Calculated properties

DFT (PBE) predicts that In2Ga2AsSb3 (R3m) has a formation energy of -0.2 eV per atom.
PET-OMat-S (machine-learned potential) gives Pd2CeSi2 (I4/mmm) (biaxially strained by -2.4% in the (001) plane, cell otherwise fixed) an energy relative to the unstrained cell of 16.74 meV/atom and a mean in-plane stress, positive in tension of -6.787 GPa.
optB88-vdW predicts that WTaSe4 (P-6m2) has a volume of 22 Å³ per atom.
PET-MAD-S 1.6 (machine-learned potential) gives MoW3GeSi7 (Cm) (biaxially strained by +2.4% in the (001) plane, cell otherwise fixed) an energy relative to the unstrained cell of 23.02 meV/atom and a mean in-plane stress, positive in tension of 10.76 GPa.
PET-OMAD-S (machine-learned potential) predicts that Al6TaTi (C2/m) (remark: without LO-TO splitting) has a highest zone-center phonon of 341 cm⁻¹.
DFT (PBEsol) predicts that CdHgZnS3 (P3m1) (-2.4% biaxial strain in the (0001) plane) has a volume of 22 Å³ per atom.
DFT (PBE) gives Bi2AuMg4Sb3 (Pm) (under uniaxial strain of +1.2% in the [100] direction) a lattice constant a of 7.527 Å, a lattice constant b of 4.759 Å, a lattice constant c of 8.710 Å, a density of 5.750 g/cm³, a mean distance to the nearest neighbour of 2.830 Å and a shortest distance from Au to its first shell of neighbours of 2.656 Å.
When unstrained ScNaO2 (R-3m) is measured, the volume is 11.77 Å³/atom (diffraction). CHGNet 0.3.0 (machine-learned potential) predicts that O3-ScNaO2 (biaxial ε_∥ = +1.5%, (0001) plane) has a volume of 12 Å³ per atom.
DFT (PBEsol) predicts that ZnMg6O7 (R-3m) has a static dielectric constant of 12.
DFT (PBE) gives MnP-type NiSi (Pnma) (+2.4% biaxial strain in the (001) plane) a longest distance from Ni to its first shell of neighbours of 2.746 Å and a strain normal to the (001) plane of -2.451 %.
r2SCAN meta-GGA predicts that TiTaSi4 (F222) has a density of states within about 0.2 eV of the Fermi level of 0.246 states/eV per atom.
When unstrained GaAs (F-43m) is measured, the volume is 22.59 Å³/atom (diffraction). WC predicts that GaAs (under uniaxial strain of -2% in the [001] direction) has a volume of 23 Å³ per atom.
PET-MAD-S 1.6 (machine-learned potential) gives In6PAs2Sb3 (Pm) a volume of 31 Å³ per atom.
DFT-LDA predicts that Sn3C2Ge (I-4m2) has a volume of 19 Å³ per atom.
Experimentally, CoFe (Pm-3m) has a volume of 11.66 Å³/atom (diffraction). MACE-MPA-0 (machine-learned potential) predicts that B2 CoFe (Pm-3m) has a volume of 12 Å³ per atom.
DFT (PBEsol) gives MoW2Si6 (C222) (biaxial ε_∥ = -2%, (001) plane) an energy relative to the unstrained cell of 15.93 meV/atom and a mean in-plane stress, positive in tension of -9.913 GPa.
PET-OMat-S (machine-learned potential) predicts that MnMg3O4 (Pm-3m) (biaxial ε_∥ = -1%, (001) plane) has an energy relative to the unstrained cell of 1.753 meV/atom and a mean in-plane stress, positive in tension of -2.808 GPa.
DFT (PBEsol) gives HfO2 (P42/nmc) (remark: doubtful: it includes the strain energy of another functional's geometry) an energy relative to the fluorite structure of -22.69 meV/atom.
HSE03 predicts that Mg2AsI (R3m) has a calculated band gap of 1.3 eV.
PW91 predicts that YInN2 (P4/mmm) (remark: doubtful) has a density of states within about 0.2 eV of the Fermi level of 0.032 states/eV per atom.
LDA (VWN) gives AuAgIn (P63/mmc) a density of states within about 0.2 eV of the Fermi level of 0.233 states/eV per atom.
DFT (PBE) predicts that GaInP2 (P3m1) has a volume of 24 Å³ per atom.
rev-vdW-DF2 predicts that GeSnS2 (P4mm) (remark: doubtful: the gap is so narrow that the bands may be inverted) has a hole mass (harmonic mean over directions) of 0.436 m_e.
HSE06@PBE gives Sn3GeSi2N8 (Pm) (under uniaxial strain of -0.75% in the [010] direction) a calculated smallest direct gap of 2.296 eV.
Measurements on unstrained NiLaBN (tetragonal, P4/nmm) find c = 7.582 Å. DFT (PBE) predicts that NiLaBN (P4/nmm) (biaxial ε_∥ = +3%, (100) plane) has a lattice constant c of 7.722 Å, a density of 6.854 g/cm³, a mean distance to the nearest neighbour of 1.914 Å, a shortest distance from La to its first shell of neighbours of 2.606 Å, a longest distance from La to its first shell of neighbours of 3.168 Å and a strain normal to the (100) plane of -3.154 %.
DFT (PBE) gives Ti2Si2N4SO (Cm) a shortest distance from Ti to its first shell of neighbours of 1.869 Å and a longest distance from Ti to its first shell of neighbours of 2.261 Å.
As measured, In0.5Ga0.5N (alloy, wurtzite, P63mc) has a band gap of 1.75 eV (film, 295 K, optical absorption). DFT (PBEsol) predicts that GaInN2 (P3m1) has a calculated smallest direct gap of 0.333 eV.
DFT (PBE) gives TiZrPb2O6 (R3m) (remark: doubtful: it includes the strain energy of another functional's geometry) a formation energy of -2.4 eV per atom.
WC predicts that TiHfSr2O6 (Amm2) (shear strain of +4.5% between the [001] and [100] directions) has a hole mass (harmonic mean over directions) of 1.345 m_e.
DFT (PBE) gives PtCoFe (P3m1) a density of states within about 0.2 eV of the Fermi level of 1.159 states/eV per atom, a mean Fermi velocity of 2.752 10⁵ m/s, a spin polarisation near the Fermi level of -65.40 % and a largest spin moment on one atom of 2.703 μB.
DFT (PBEsol) gives TiHfPb2O6 (P4/mmm) (remark: without LO-TO splitting) a highest zone-center phonon of 751 cm⁻¹.
GFN1-xTB (tight binding) gives B2NP (R3m) (biaxially strained by +2% in the (0001) plane, cell otherwise fixed) (remark: without LO-TO splitting) a highest zone-center phonon of 930 cm⁻¹.